{"formula": "MgSiP2", "sg": "P3m1", "xc": "r2SCAN meta-GGA", "remark": "without LO-TO splitting", "highest optical phonon frequency at Γ [1/cm]": 563}
{"formula": "In5P4Sb", "sg": "I-4m2", "case": "uniaxial [100] strain of +2%", "xc": "DFT (PBEsol)", "energy difference ΔE with respect to the unstrained lattice [meV/atom]": 2.533, "axial stress under uniaxial loading (tensile positive) [GPa]": 1.513}
{"formula": "orthorhombic tridymite (SiO2)", "sg": "C2221", "xc": "DFT (PBE)", "average volume per atom [Å3/atom]": 15.7, "observed": "volume 15.08 Å³/atom (diffraction)"}
{"formula": "beta-Li2SO4", "sg": "P21/c", "case": "uniaxial [010] strain of -1.5%", "xc": "DFT (PBEsol)", "remark": "doubtful", "reciprocal of the direction-averaged inverse hole effective mass [mₑ]": 5.986}
{"formula": "Ba2TiRuO6", "sg": "Fm-3m", "xc": "SevenNet-l3i5 (machine-learned potential)", "average volume per atom [Å3/atom]": 13.2}
{"formula": "L11 PtCu", "sg": "R-3m", "case": "uniaxial [0001] strain of -1%", "xc": "DFT (PBE)", "lattice parameter a [Å]": 2.744, "cell parameter along the c axis [Å]": 12.87, "mass density [g/cm3]": 15.36, "mean nearest-neighbor separation [Å]": 2.667, "shortest Cu nearest-neighbour distance [Å]": 2.667, "maximum first-shell Cu–neighbour separation r_max [Å]": 2.744, "observed": "unstrained PtCu (L1_1 (rhombohedral, ordered), R-3m): a = 2.7, c = 12.9 Å; unstrained PtCu (hongshiite, R-3m): density 15.75 g/cm³"}
{"formula": "Mo2S3Se", "case": "two-dimensional crystal, biaxially strained in plane by +2%", "xc": "HSE06@PBE", "calculated direct band gap [eV]": 2.062}
{"formula": "berlinite AlPO4", "sg": "P3121", "case": "+3.6% shear strain between [1-100] and [11-20]", "xc": "mBJ", "calculated direct band gap [eV]": 8.544}
{"formula": "tetragonal SrHfO3", "xc": "MACE-MPA-0 (machine-learned potential)", "average volume per atom [Å3/atom]": 13.9}
{"formula": "LiBiCl4", "case": "sheet", "xc": "LAK", "VBM depth below vacuum [eV]": 7.94}
{"formula": "wurtzite MgTe", "case": "(0001) in-plane biaxial strain of +2.4%, no out-of-plane cell relaxation", "xc": "DFT (PBE)", "energy difference ΔE with respect to the unstrained lattice [meV/atom]": 8.756, "half-trace of the in-plane stress tensor (compression negative) [GPa]": 1.733}
{"formula": "TaAlN", "sg": "P4/nmm", "xc": "DFT (PBE)", "enthalpy of formation [eV atom⁻¹]": -0.58}
{"formula": "IrRuCl6", "case": "two-dimensional crystal", "xc": "LDA (VWN)", "net spin moment [Bohr magnetons per atom]": 0.12}
{"formula": "delafossite CuInO2", "sg": "R-3m", "case": "biaxially strained by +0.5% in the (10-10) plane", "xc": "PET-OMat-S (machine-learned potential)", "energy difference ΔE with respect to the unstrained lattice [meV/atom]": 0.535, "half-trace of the in-plane stress tensor (compression negative) [GPa]": 1.204}
{"formula": "CoNi2Si6", "sg": "Cmcm", "xc": "PET-OMat-S (machine-learned potential)", "enthalpy of formation [eV atom⁻¹]": -0.41}
{"formula": "Hf3RuN4", "sg": "R-3m", "xc": "rVV10", "electronic density of states near the Fermi level (within about 0.2 eV) [states/eV per atom]": 0.236}